{"formula": "SnSiO4", "sg": "No. 65", "case": "point defect N_O (next to 1 Si), under +0.8% of biaxial strain in the (001) plane ({001} on the underlying tetragonal axes), 1 in 16", "xc": "PBEsol", "unit-cell parameter a [Å]": 6.329, "b-axis lattice constant [Å]": 6.487, "c-axis lattice parameter [Å]": 2.953, "d_avg (doped site to nearest atom) [Å]": 1.791, "relative change in volume per atom [%]": 0.442}
{"formula": "chalcopyrite InAgTe2", "case": "neutral point defect Te_In, 32-atom cell", "xc": "PBE0", "remark": "doubtful", "net μ_spin per cell [μ_B]": 1, "largest atomic spin magnetic moment [μ_B]": 0.302}
{"formula": "TaVO4", "sg": "No. 119", "xc": "r2SCAN+rVV10", "net spin moment [μB per atom]": 0.33}
{"formula": "Al2GaSbAs2(100)", "sg": "No. 119", "case": "4.2 Å film", "xc": "RPBE", "electron affinity [eV]": 3.41}
{"formula": "VSiC2", "sg": "P3m1", "case": "Bi substituting for V (site 2 of 2), 25% Bi", "xc": "LDA", "near-Fermi-level density of states (DOS, window half-width ≈ 0.4 eV) [states/eV per atom]": 0.274}
{"formula": "chalcopyrite ZnGeAs2(110)", "case": "6.1 Å film", "xc": "PBE", "average nearest-neighbor distance [Å]": 2.441, "film thickness (nucleus to nucleus) [Å]": 4.714, "shortest nearest-neighbor distance [Å]": 2.372}
{"formula": "MoWTe4", "sg": "No. 6", "case": "free-standing 2D crystal, 1 layer", "xc": "PBE+D3(BJ)", "heat of formation [eV per atom]": -0.04}
{"formula": "GaBAs2", "sg": "No. 156", "xc": "PBEsol", "remark": "doubtful: the gap is so narrow that the bands may be crossed or inverted", "theoretical band gap [eV]": 0.02}
{"formula": "hexagonal GeSb4Te7", "sg": "No. 164", "case": "neutral point defect Cu_i, 36-atom cell, from the pure elements", "xc": "PBE", "remark": "doubtful: it includes the strain energy of another functional's geometry", "energy of formation [eV]": 0.96}
{"formula": "B33 NiHf(010)", "case": "4.9 Å film", "xc": "PBEsol", "average nearest-neighbor distance [Å]": 2.574, "film thickness (nucleus to nucleus) [Å]": 2.555, "shortest nearest-neighbor distance [Å]": 2.543}
{"formula": "marcasite FeTe2", "sg": "Pnnm", "xc": "r2SCAN", "near-Fermi-level density of states (DOS, window half-width ≈ 0.4 eV) [states/eV per atom]": 0.115}
{"formula": "Ga2ScAlO6", "sg": "P1", "xc": "PBEsol", "mass per unit volume [g/cm^3]": 4.733, "average nearest-neighbor distance [Å]": 1.856, "unit-cell parameter a [Å]": 6.159, "b-axis lattice constant [Å]": 6.330, "c-axis lattice parameter [Å]": 6.651, "mean nearest-neighbour (NN) distance of aluminum for a coordination number of 4 [Å]": 1.840}
{"formula": "beta-Zr2N2S", "case": "point defect P_S, 1 in 8", "xc": "r2SCAN", "unit-cell parameter a [Å]": 3.615, "c-axis lattice parameter [Å]": 12.91, "average nearest-neighbor distance at the 12-coordinate dopant site [Å]": 2.991, "relative change in volume per atom [%]": 0.206}
{"formula": "Mn5O8", "sg": "No. 12", "case": "point defect W_Mn (site 1 of 3), 1 in 10", "xc": "PBE", "net μ_spin per cell [μ_B]": 9, "largest atomic spin magnetic moment [μ_B]": 3.649}
{"formula": "antifluorite Li2Se", "sg": "Fm-3m", "case": "neutral Se vacancy, 48-atom cell", "xc": "HSE06+D3(BJ)", "theoretical largest eigenvalue gap in the neighborhood of the Fermi level [eV]": 1.883, "theoretical HOMO-LUMO gap [eV]": 1.830}
{"formula": "VNb2HfO8", "sg": "No. 47", "xc": "PET-OMat-S (machine-learned potential)", "K_0 [GPa]": 203}
{"formula": "BPS4", "sg": "I-4", "measured": "BPS4 (I222): volume = 22.15 Å³/atom (diffraction)", "xc": "r2SCAN", "volume [Å³/atom]": 19.1}
{"formula": "ZnMg2SiO5", "sg": "No. 67", "xc": "SevenNet-l3i5 (machine-learned potential)", "heat of formation [eV per atom]": -2.42}
{"formula": "zinc-blende AlN(110)", "case": "6.2 Å film", "measured": "AlN (P63mc): ionisation energy = 9.5 eV (air-exposed epitaxial film, unchanged after sputter and anneal, synchrotron ARUPS)", "xc": "PBE+D3", "ionization energy [eV]": 5.68}
{"formula": "ZnHgCdS3(11-20)", "sg": "No. 156", "case": "6.0 Å film", "xc": "MACE-MPA-0 (machine-learned potential)", "E_surf [J m-2]": 0.28}
{"formula": "Hf5C2N3", "sg": "No. 166", "xc": "PET-OMAD-S (machine-learned potential)", "lowest zone-center optical phonon frequency (negative if imaginary) [cm⁻¹]": 78.12}
{"formula": "GaLiS2", "sg": "No. 31", "xc": "MACE-MPA-0+D3(BJ) (machine-learned potential)", "remark": "without LO-TO splitting", "highest optical phonon frequency at Γ [cm⁻¹]": 462}
{"formula": "ZrHfSi2O8", "sg": "No. 119", "case": "point defect Bi_Hf, 1 in 4", "xc": "PBE", "unit-cell parameter a [Å]": 6.707, "c-axis lattice parameter [Å]": 6.051, "average nearest-neighbor distance at the 8-coordinate dopant site [Å]": 2.326, "relative change in volume per atom [%]": 1.909}
{"formula": "InBAlAs3", "sg": "No. 44", "xc": "r2SCAN", "volume [Å³/atom]": 21.3}
{"formula": "NiPd2IrGe2(001)", "sg": "No. 115", "case": "19.3 Å film", "xc": "PBE", "near-Fermi-level density of states (DOS, window half-width ≈ 0.2 eV) [states/eV per atom]": 0.464}
{"formula": "KBiF6", "sg": "P42/mcm", "xc": "B3LYP", "theoretical band gap [eV]": 5.35}
{"formula": "ZnO", "sg": "P63mc", "case": "Cu substituting for Zn (site 1 of 2), 25% Cu", "xc": "PBE", "remark": "doubtful", "net μ_spin per cell [μ_B]": 0.480, "largest atomic spin magnetic moment [μ_B]": 0.283}
{"formula": "Ge4TeS3", "sg": "No. 221", "xc": "PET-MAD-S 1.6 (machine-learned potential)", "K_0 [GPa]": 60}
{"formula": "Ti3Sr2BaO9", "sg": "No. 164", "case": "point defect Cl_O (site 2 of 2), 1 in 18", "xc": "TPSS", "remark": "doubtful", "net μ_spin per cell [μ_B]": 0.000, "largest atomic spin magnetic moment [μ_B]": 0.000}
{"formula": "ZrSeTe", "sg": "No. 187", "case": "point defect As_Te, 25% As", "xc": "PBEsol", "remark": "doubtful: the average over energy may be far from the value at the Fermi level itself, and can even change the other way", "near-Fermi-level density of states (DOS, window half-width ≈ 0.4 eV) [states/eV per atom]": 0.556}
{"formula": "SnSiGe2(11-20)", "sg": "No. 160", "case": "8.4 Å film, hydrogen-capped", "xc": "PBE", "ionization energy [eV]": 4.58}
{"formula": "SnGeTe2(11-20)", "sg": "No. 12", "case": "8.6 Å film", "xc": "HSE06", "theoretical band gap [eV]": 0.71}